First-principles data

Experimentally, WAlO4 (C2/m) has a volume of 9.78 Å³/atom (diffraction). Within MACE-MPA-0 (machine-learned potential), orthorhombic WAlO$_{4}$ (No. 65) (remark: doubtful: it relaxed to a cell whose proportions differ from the given one's by over 8%) is found to have a volume of 10.6 Å^3/atom.

rhombohedral CsAsSTe (No. 160) was studied in DFT (LDA), where its volume equals 28.9 Å^3/atom.

Within MACE-MPA-0 (machine-learned potential), rhombohedral WMoO$_{6}$ (No. 160) (at 6 GPa) is found to have a volume of 14.0 Å^3/atom.

monoclinic AgCuGa$_{2}$Te$_{3}$S (No. 8) was studied in DFT-PBEsol, where its volume equals 25.8 Å^3/atom.

Within DFT-PBEsol, rhombohedral CdHgZn$_{2}$O$_{4}$ (No. 160) is found to have a volume of 14.0 Å^3/atom.

hexagonal VCrIr$_{3}$Mn$_{3}$ (No. 187) (-1% uniaxial strain along [11-20]) was studied in DFT-PBEsol, where its volume equals 12.2 Å^3/atom.

Measurements on TiN (Fm-3m) find a volume of 9.51 Å³/atom (diffraction). Within DFT-r2SCAN, hexagonal TiN (No. 189) is found to have a volume of 10.5 Å^3/atom.

Within PBEsol0, rhombohedral RbSrCaO$_{6}$I (No. 146) (at 2.5 GPa) is found to have a volume of 15.1 Å^3/atom.